Calculations on K2HfWF12 in Cmmm with PET-MAD-S 1.6 (machine-learned potential) yield a cell volume per atom of 17 Å³ per atom. Calculations on ordered Sc0.5Al0.5N in P4/mmm (under biaxial strain of +1.5% in the (100) plane) with HSE06 yield a calculated minimum direct energy gap of 1.821 eV. Calculations on Sc3CoC4 in Immm with PBEsol yield a DOS within ~0.2 eV of E_F of 0.378 states/eV per atom. With PBEsol, we obtain for NbSe2F in P4/mmm a DOS within ~0.2 eV of E_F of 0.389 states/eV per atom, an average band velocity magnitude at E_F of 5.693 10⁵ m/s and an energy relative to the Amm2 phase of -29.33 meV per atom. With GFN1-xTB (tight binding), we obtain for ordered Sn0.125Si0.875C in R3m a cell volume per atom of 12 Å³ per atom. In the lab, unstrained SnS1.25Se0.75 (alloy, P-3m1) shows an optical gap of 1.71 eV (300 K, piezoreflectance). With LDA, we obtain for ordered SnS1.25Se0.75 in Cm (uniaxially strained by +1.6% along [100]) a calculated minimum direct energy gap of 0.346 eV. When SnSb (Fm-3m) is measured, the volume is 28.79 Å³/atom (diffraction). Calculations on tin antimonide (SnSb) in P-6m2 with PBE yield a cell volume per atom of 28 Å³ per atom. With PBE, we obtain for NaAgTa2O6 in R3 (at 2 GPa) a direction-averaged hole mass m_h (harmonic mean) of 2.007 m0.